Calculated properties

* vacancy-ordered double perovskite Cs2SnCl6: PBEsol bulk modulus K 11 GPa
* SnSi4Ge5 [Cm, no. 8]: SevenNet-l3i5 (machine-learned potential) Debye temperature from elastic constants 323.3 K
* SnSe [P42/mmc, no. 131]: PBEsol c44 0.66 GPa
* Ba2SrTi3O9 [Pmm2, no. 25]: rigid-ion Morse (force field) (remark: doubtful) bulk modulus K 165 GPa
* TaNbB2 [Amm2], +2% uniaxial strain along [100]: PBEsol average DOS within approximately ±0.2 eV of the Fermi level 0.217 states/eV per atom, strain energy Es 6.334 meV atom⁻¹, uniaxial stress (+ tensile, − compressive) 9.450 GPa
* wurtzite InN [P63mc]: LDA (remark: doubtful) isotropic shear modulus μ (Hill approximation) 55.36 GPa, VRH Young's modulus 147.3 GPa, c11 224.9 GPa, c12 115.9 GPa, c13 94.58 GPa, c33 239.6 GPa [experiment: C12 104 GPa (wurtzite, 300 K); InN (P63mc): C11 225 GPa (film, grazing-incidence inelastic x-ray scattering), C13 108 GPa (film, grazing-incidence inelastic x-ray scattering), C33 265 GPa (film, grazing-incidence inelastic x-ray scattering)]
* Sn2Si3Ge5 [R3m, no. 160], ε_[0001] = -0.75%, uniaxial: PBE a-axis length 4.142 Å, c-axis length 50.38 Å, density ρ 4.559 g/cm³, average nearest-neighbor distance 2.469 Å, distance from tin to the closest atom in its first coordination shell 2.596 Å, longest Sn bond length in the first coordination shell 2.667 Å
* Cd4NiSe5 [R3m, no. 160], under an applied pressure of 2 GPa: MACE-MPA-0 (machine-learned potential) average volume per atom 26.6 Å^3/atom
* CuGaAsBr [I212121, no. 24]: PW91 average volume per atom 25.1 Å^3/atom
* Ga2AlPAs2 [Cm, no. 8]: PET-OMat-S (machine-learned potential) average volume per atom 22.7 Å^3/atom
* WAg [Cmmm, no. 65]: PBEsol average volume per atom 16.1 Å^3/atom
* ScGaO3 [R32, no. 155]: PBE (remark: doubtful: it includes the strain energy of another functional's geometry) E_form -2.62 eV per atom
* TaWTe4 [P-6m2, no. 187]: rev-vdW-DF2 density ρ 9.247 g/cm³, average nearest-neighbor distance 2.770 Å, a-axis length 3.605 Å, c-axis length 13.97 Å, mean distance between the tellurium site and the 3 closest atoms 2.770 Å
* Ni3Cu3Sn2 [R-3m, no. 166]: PBE E_form -0.04 eV per atom
* In2GaP2Sb [P3m1]: PET-MAD-S 1.6+D3(BJ) (machine-learned potential) average volume per atom 26.2 Å^3/atom
* Zn2PCl [P3m1, no. 156], -0.75% equibiaxial strain in (0001): PBE+D3(BJ) (0001) out-of-plane strain 0.364 %
* NbW3S7Se [Pm, no. 6], +2% equibiaxial strain in (001): GFN1-xTB (tight binding) average volume per atom 17.6 Å^3/atom
* Cd3SeTe2 [I4/mmm, no. 139]: PBEsol density ρ 7.245 g/cm³, average nearest-neighbor distance 2.869 Å, a-axis length 4.166 Å, c-axis length 17.74 Å, mean distance between the cadmium site and the 6 closest atoms 2.951 Å
* Pb2Sn2S3Te [Pmmm, no. 47]: PBE average volume per atom 28.1 Å^3/atom
* spinel CdCr2S4 [Fd-3m, no. 227]: LDA magnetic moment per atom 0.86 μB/atom [experiment: saturation moment per atom 0.8286 μB (single crystal, 4.5 K, SQUID magnetometry at 1 T)]
* CdHgBr4, isolated sheet: rSCAN electron affinity χ 4.55 eV
* InGaBi2 [R3m, no. 160]: SevenNet-0 (machine-learned potential) average volume per atom 36.9 Å^3/atom
* MnBN2 [P-3m1, no. 164], under an applied pressure of 8 GPa: LDA (remark: doubtful) magnetic moment per atom 0.00 μB/atom
* MgCdSSe [P3m1, no. 156], ε_[11-20] = +2.4%, uniaxial: PBE0@PBE calculated energy gap 3.29 eV
* Ru3Rh [P-6m2]: PET-MAD-S 1.6 (machine-learned potential) bulk modulus K 267 GPa
* WMoCo2Al4 [Pmm2, no. 25], +1% equibiaxial strain in (001): PBE (remark: not the ground state) longest Co bond length in the first coordination shell 2.925 Å, (001) out-of-plane strain -1.001 %
* Hf2ZrTi2N5 [Cm, no. 8]: PBE average volume per atom 11.0 Å^3/atom
* Sr2HfTiO6 [Amm2], +1.5% biaxial strain in the (100) plane: r2SCAN strain energy Es 4.787 meV atom⁻¹, mean in-plane stress (negative in compression) 3.731 GPa
* ZnCdO2 [Cm, no. 8], +2% equibiaxial strain in (010): PBE a-axis length 12.80 Å, b-axis length 3.361 Å, c-axis length 6.165 Å, density ρ 5.943 g/cm³, average nearest-neighbor distance 2.062 Å, distance from zinc to the closest atom in its first coordination shell 1.985 Å
* InAlN2 [P3m1, no. 156], (0001) in-plane biaxial strain of +1.5%, no out-of-plane cell relaxation: r²SCAN+D3(BJ) static k value 10.4
* Ru2NS [Pmm2]: PBEsol (remark: doubtful: it includes the strain energy of another functional's geometry) E_form 0.29 eV per atom
* AgCuSn2 [P4mm, no. 99]: rev-vdW-DF2 average volume per atom 20.5 Å^3/atom